SevenNet-l3i5 (machine-learned potential) predicts that the (11-20) surface of MgSnAs2 in R3m (8.7 Å film) has a specific surface energy of 0.40 J m-2.
PBE predicts that the (100) face of γ-TiCu in No. 129 (4.7 Å slab) has an average nearest-neighbor distance ⟨dNN⟩ of 2.590 Å, a slab thickness between the outermost nuclei of 2.991 Å and a separation of the closest pair of atoms of 2.556 Å.
Measurements on In2Ge2O7 (C2/m) find a band gap of 4.43 eV. PBE gives thortveitite-type indium digermanate in No. 12 a calculated width of the largest electronic gap close to EF of 1.753 eV and a calculated gap between the highest occupied and lowest unoccupied levels of 1.753 eV.
PET-OMat-S (machine-learned potential) gives TaNb₅CN₂ in No. 8 a volume per atom of 13.9 Å^3/atom.
PBE gives the (11-20) surface of SnCdSeTe in R3m (8.7 Å film) an electron affinity χ of 3.98 eV.
PBE predicts that Ir2ZnSi2 in P-3m1 has a DOS near EF (about ±0.2 eV) of 0.313 states/eV per atom.
PBEsol gives a nanosheet of platinum disulphide a cell length a of 3.532 Å, an average nearest-neighbor distance ⟨dNN⟩ of 2.375 Å, a thickness between the outermost atoms of 2.434 Å and an average nearest-neighbor distance around S (CN = 3) of 2.375 Å.
Measurements on InS (Pnnm) find a = 4.443, b = 10.642, c = 3.94 Å (diffraction, on the paper's own axes) and a density of 5.18 g/cm³. PBEsol gives orthorhombic InS in Pnnm a cell length a of 4.368 Å, a b-axis lattice constant of 10.66 Å, a unit cell dimension c of 3.942 Å, a theoretical density of 5.317 g/cc, an average nearest-neighbor distance ⟨dNN⟩ of 2.514 Å and a separation of the closest pair of atoms of 2.514 Å.
PBE+D3(BJ) predicts that the (100) face of LiMgAs in No. 129 (7.9 Å slab) has an ionization potential (IP) of 3.42 eV.
PBEsol predicts that the neutral Pᵢ defect in ordered AlP₀.₂₅As₀.₇₅ in No. 38 (64-atom supercell) has a net spin magnetisation per cell of 1 Bohr magnetons and a maximum local spin moment of 0.112 Bohr magnetons.
PBE+D3(BJ) predicts that a nanosheet of NbSSe in No. 186 (number of layers: 4) has a cleavage energy Ecl of 0.63 J m-2.
LDA predicts that the (010) face of Pb₃S₂Se in No. 71 (6.0 Å slab) has a calculated minimum direct band gap of 1.294 eV.
PBE+D3(BJ) predicts that ordered Hf₀.₅Zr₀.₅Br₂Cl₂ in No. 3 has a theoretical density of 4.041 g/cc, an average nearest-neighbor distance ⟨dNN⟩ of 2.465 Å, a cell length a of 6.336 Å, a b-axis lattice constant of 7.654 Å, a unit cell dimension c of 6.436 Å and a conventional unit cell angle β of 105.7 degrees.
r²SCAN gives the (112̄0) face of TlBi₂ in No. 191 (5.8 Å slab) a work function of 3.75 eV.
As measured, ZnS (R3m) has a = 3.82, c = 46.8 Å (15R, hexagonal axes). As measured, ZnS (phase not stated) has a density of 4 g/cm³ (powder, typical pigment grade). PBEsol gives 15R-zinc(II) sulfide a cell length a of 3.785 Å, a unit cell dimension c of 46.45 Å, a theoretical density of 4.210 g/cc, an average nearest-neighbor distance ⟨dNN⟩ of 2.319 Å and a separation of the closest pair of atoms of 2.318 Å.
WC gives a (101̄0)-cut slab of titanium (thickness ≈ 13 Å, Nb substituted for the outermost Ti) a work function of 3.68 eV.
PBEsol gives Bi substituting for Sn in InSnO3Br in Pmmm (1 in 4) a substitution energy E_sub of 1.30 eV.
PBE gives the Ga(Fe) defect in a sheet of iron diiodide (in-plane strain εxx = εyy = +0.5%, 14.3% Ga) (remark: not the ground state; doubtful: the average over energy may be far from the value at the Fermi level itself, and can even change the other way) a DOS near EF (about ±0.4 eV) of 0.774 states/eV per atom.
r2SCAN+rVV10 gives the (100) surface of RuCoNi in P21/m (8.7 Å film) a net spin moment of 1.17 μ_B/atom.
PBE+D3(BJ) predicts that a sheet of WMo3S8 in Cm (2 layers) has a cleavage energy Ecl of 0.56 J m-2.
MACE-MPA-0 (machine-learned potential) gives the (100) face of Mg₃H₂Cl₄ in No. 139 (3.6 Å slab) a specific surface energy of 0.30 J m-2.
LDA predicts that the (100) face of WTaSi₄ in No. 65 (6.9 Å slab) (remark: doubtful: it includes the strain energy of another functional's geometry) has a specific surface energy of 2.57 J m-2.
PBE gives the (010) surface of HfZrO4 in Cmmm (3.5 Å film) a specific surface energy of 1.84 J m-2.
r²SCAN predicts that Mg7ZnO8 in Cmmm has a calculated width of the largest electronic gap close to EF of 4.329 eV and a calculated gap between the highest occupied and lowest unoccupied levels of 4.329 eV.